When Pd2Zn (P-3m1) is calculated with DFT-r2SCAN, the volume-normalized absorption cross section of a small nanosphere in water (400–700 nm) is 19 μm²/μm³ and the volume-normalized absorption cross section of a small nanosphere in water (700–1350 nm) is 4.4 μm²/μm³.
When BaSr2PbBr8 (Pmmm) is calculated with r²SCAN+rVV10 shifted to the HSE06 gap, the na(589 nm) is 1.98, the refractive index along the b axis at 589 nm is 1.99 and the refractive index along the c axis at 589 nm is 1.98.
We ran DFT-r2SCAN on InGa4Bi (F-43m) and found that its mean energy of the filled gallium 4p states measured from the Fermi level is -4.33 eV, its occupation n_6s per Bi atom is 1.8, its mean energy of the filled bismuth 6s states measured from the Fermi level is -10.56 eV, its occupation n_6p per Bi atom is 2.7 and its mean energy of the filled bismuth 6p states measured from the Fermi level is -3.02 eV.
When V3WTe7Se (R3m) is calculated with r²SCAN+rVV10, the magnetic moment per atom is 0.1 μB/atom.
We ran DFT-r2SCAN on Ca2LuRuO6 (P21/c) and found that its elastic constant C44 is 83.6 GPa, its elastic constant C55 is 66.8 GPa, its elastic constant C66 is 102 GPa, its elastic constant C15 is -1.7 GPa, its elastic constant C25 is 8.5 GPa and its elastic constant C35 is -8.4 GPa.
When C13H12N4O3S (P21/m) is calculated with r²SCAN+rVV10, the nearest-neighbour bond length d(C–H) is 1.08 Å, the nearest-neighbour bond length d(C–O) is 1.22 Å, the nearest-neighbour bond length d(C–N) is 1.34 Å, the minimum C–C interatomic distance is 1.38 Å and the nearest-neighbour bond length d(C–S) is 1.72 Å.
We ran DFT-r2SCAN on TiIr2Al3 (Pmc21) and found that its mean imaginary dielectric constant ε₂ due to interband transitions at wavelengths of 800 to 2500 nm is 27.
When Ba2Ag2CoO2Se2 (I4/mmm) is calculated with DFT-r2SCAN, the V/N is 20 Å³/atom. In experiments on it, the volume is 19.85 Å³/atom (298 K, diffraction).
We ran DFT-r2SCAN on Sc4As3S (Cmmm) and found that its electric field gradient Vzz at S is 0.62 ×10²¹ V/m², its η of the EFG at S is 0.43, its magnitude of the S quadrupole coupling constant is 1.04 MHz and its highest-frequency S NQR line is 0.538 MHz.
We ran DFT-r2SCAN on CaPdZn2 (Cmcm) and found that its reflectance at 450 nm is 63 %, its reflectance at 550 nm is 73 %, its reflectance at 633 nm is 74 % and its reflectance at 650 nm is 74 %.
We ran r²SCAN shifted to the HSE06 gap on Cu2Sc2O5 (Pna21) and found that its energy at which direct absorption first reaches 1 per micrometre is 3.59 eV, its computed onset energy in excess of the band gap Eg is 0.06 eV, its energy at which direct absorption first reaches 10 per micrometre is 3.93 eV, its absorption coefficient at 589 nm from direct transitions is 0.00 per μm and its maximum theoretical PV efficiency for a 0.5-micrometer-thick absorber (direct absorption only) is 0.9 %.
We ran r²SCAN+rVV10 shifted to the HSE06 gap on InSnF3 (Cm) and found that its n∞ is 2.08, its electronic dielectric constant is 4.34, its n(589 nm) is 2.23, its long-wavelength birefringence is 0.138, its Δn(589 nm) is 0.211 and its energy at which direct absorption first reaches 1 per micrometre is 3.44 eV.